DFT results

Q: What does PET-OMat-S (machine-learned potential) give for trigonal ZnSnN2 (zinc tin nitride) (#156)?
A: The atomic volume is 14.0 Å³/atom.

Task: estimate the PET-OMAD-S (machine-learned potential) result for tetragonal TaWC2 (#123) ((001)-plane biaxial strain: -1.5%).
Answer: atomic volume 10.4 Å³/atom

Task: estimate the r²SCAN result for rhombohedral InGa2AlP4 (#160).
Answer: atomic volume 21.7 Å³/atom

Measurements on CaLaGaO4 (Pna21) find a volume of 15.49 Å³/atom (diffraction).
Task: estimate the MACE-MPA-0 (machine-learned potential) result for tetragonal CaLaGaO4 (#107).
Answer: atomic volume 13.1 Å³/atom

Q: What does GGA-PBEsol give for Ge4Si3 (R3m) (-2.4% biaxial strain in the (0001) plane)?
A: The atomic volume is 20.7 Å³/atom.

Task: estimate the rev-vdW-DF2 result for Sn2PI (Pmc21).
Answer: atomic volume 31.2 Å³/atom

Q: What does rev-vdW-DF2 give for orthorhombic AlB3N2As2 (#25)?
A: The atomic volume is 13.7 Å³/atom.

In the lab, unstrained BN (F-43m) shows a volume of 5.91 Å³/atom (diffraction).
Task: estimate the DFT-LDA result for BN (P-6m2) (+1.5% biaxial strain in the (0001) plane).
Answer: atomic volume 8.9 Å³/atom

Task: estimate the DFT-LDA result for orthorhombic Al3As2Sb (#44).
Answer: atomic volume 24.2 Å³/atom

Task: estimate the SevenNet-l3i5 (machine-learned potential) result for orthorhombic IrMoO5 (#38) ((001)-plane biaxial strain: +1.5%).
Answer: atomic volume 13.7 Å³/atom

Q: What does r²SCAN give for ScSn2NbO6 (P4/mmm)?
A: The atomic volume is 13.3 Å³/atom.

Task: estimate the PET-OMat-S (machine-learned potential) result for PtPdNi2 (Pmmm).
Answer: atomic volume 13.3 Å³/atom

As measured, Ni (Fm-3m) has a volume of 10.94 Å³/atom (diffraction).
Q: What does GGA-PBE give for bcc nickel?
A: The atomic volume is 11.0 Å³/atom.

Q: What does GGA-PBEsol give for rhombohedral YSc3Al3N7 (#160) ((0001)-plane biaxial strain: +3.6%)?
A: The atomic volume is 11.0 Å³/atom.

Task: estimate the r²SCAN result for monoclinic NaLi3H8N4 (#5) (1.5 GPa).
Answer: atomic volume 8.3 Å³/atom

Q: What does PET-OMat-S (machine-learned potential) give for rhombohedral Li2TaPO6 (#148)?
A: The atomic volume is 9.1 Å³/atom.